compound, symmetry, system, functional, remark, result, expt.
CsKGe2H6, Pm, -, r2SCAN, -, V/N 19.6 A^3/atom, -
HfZrPdS6, P1, +2% biaxial strain in the (010) plane, r2SCAN, doubtful, CBM effective mass 0.45 m_e, -
MnPd5P, P4/mmm, -, r2SCAN, doubtful: it includes the strain energy of another functional's geometry, ΔEf -0.53 eV per atom, -
TaRh, P21/m, -, r2SCAN, -, K0 244 GPa, -
C4H9Cl2F3O3PSeSb, P21/c, -, r²SCAN+D3(BJ)-ATM, -, hole effective mass (harmonic mean over directions) 3.381 m_e, -
In4Al3P6Sb, R3m, -, r2SCAN, -, theoretical band gap Eg 0.85 eV, -
Co3Ni7, Amm2, -, PBEsol, -, lattice parameter along the a axis 3.473 Å; lattice constant b 3.474 Å; unit cell dimension c 17.19 Å; density 9.407 g/cm^3; average nearest-neighbour interatomic distance 2.431 Å; shortest bond length from Ni to its first coordination sphere 2.427 Å, -
Y3Sb2Bi, P-3m1, -, r²SCAN-L, -, DOS within ~0.4 eV of EF 0.134 states/eV per atom, -
B1 gallium phosphide, -, -, SCAN, -, DOS within ~0.2 eV of EF 0.509 states/eV per atom; average Fermi velocity 8.173 10⁵ m/s, -
Ru2Co3Rh, Pmm2, -, r2SCAN, -, density 10.60 g/cm^3; average nearest-neighbour interatomic distance 2.553 Å; lattice parameter along the a axis 2.662 Å; lattice constant b 3.620 Å; unit cell dimension c 7.837 Å; average distance from the Ru site to its 12 nearest neighbors 2.621 Å, -
PbMnCdF6, P312, -, WC, -, CBM effective mass 0.64 m_e, -
Zn4O3S, I-42m, +1.6% uniaxial strain along [110], r2SCAN, -, V/N 13.5 A^3/atom, -
copper dialuminide, I4/mmm, -, MS-B86bl, -, DOS within ~0.2 eV of EF 0.345 states/eV per atom; average Fermi velocity 11.59 10⁵ m/s, -
CrNi8, I4/mmm, -, PBEsol, -, DOS within ~0.2 eV of EF 1.466 states/eV per atom; spin polarisation of the electronic states near the Fermi level -22.62 %; maximum atom-resolved spin moment 0.192 Bohr magnetons, -
Mn5In2Al, I4/mmm, -, PBEsol+DMFT, -, long-time d-shell moment in the paramagnet (maximum over sites) 2.560 Bohr magnetons; largest instantaneous d-shell moment m_inst 2.997 Bohr magnetons, -
NiAg2CuIn2, P3m1, -1.5% biaxial strain in the (0001) plane, PBEsol, -, V/N 15.8 A^3/atom, -
Tl2SnSeTe, P21/m, -, HSE06, -, reflectance at 589 nm 43.19 %; refractive index at a wavelength of 589 nm 4.303; optical extinction coefficient at a wavelength of 589 nm 1.476; refractive index at a wavelength of 193 nm 1.066; optical extinction coefficient at a wavelength of 193 nm 1.805, -
Zr8Co3Cu, C222, -, PET-OMat-S (machine-learned potential), -, V/N 18.6 A^3/atom, -
Sr2LaO3F, P4/nmm, -, HSE06, -, theoretical band gap Eg 3.18 eV, -
CsVSb, P4/nmm, -, PBEsol, -, V/N 36.0 A^3/atom, -
MnAgF6, R-3, -, r2SCAN, doubtful, lattice parameter along the a axis 4.981 Å; unit cell dimension c 14.01 Å; average distance from the Mn site to its 6 nearest neighbors 1.817 Å, -
NiCo2Al3, I4/mmm, -, LDA, -, net magnetization 0.00 μB/atom, -
neptunium trichloride, P63/m, -, r2SCAN, -, K0 39 GPa, -
BaAu5, P6/mmm, -, PBEsol, -, V/N 21.3 A^3/atom, volume = 21.23 Å³/atom (diffraction)
cesium hexafluoroosmate(V), R-3m, -, rVV10, -, maximum atom-resolved spin moment 2.191 Bohr magnetons, -
ordered Mg0.5Zn0.5Ag, P4/mmm, on the lattice of MgAg2Sn, HISS, -, DOS within ~0.2 eV of EF 0.242 states/eV per atom, -
cadmium diarsenide, I4122, -1.6% biaxial strain in the (100) plane, HSEsol, -, theoretical smallest direct gap 1.498 eV, -
Zn5HgS6, P1, -, LDA, doubtful: it includes the strain energy of another functional's geometry, ΔEf -0.62 eV per atom, -
ordered NaTaSe1.5S0.5, P3m1, +1% biaxial strain in the (0001) plane, r2SCAN, -, V/N 19.8 A^3/atom, -
BiGe6As, R3m, -, HSE06, -, theoretical band gap Eg 0.00 eV, -
eta-manganese(II) nitride, I4/mmm, spins ferromagnetic, PBEsol, -, DOS within ~0.4 eV of EF 0.747 states/eV per atom; spin polarisation of the electronic states near the Fermi level -19.19 %; maximum atom-resolved spin moment 2.721 Bohr magnetons, "Mn3N2 (I4/mmm): ordered moment = 3.4 μB (for Mn, 11 K, neutron powder diffraction)"
ordered Mg0.2Hg0.8S, P3m1, P3m1 order with 20% unlike pairs, PBEsol, doubtful: two programs disagree under PBEsol, ΔEf -0.42 eV per atom, -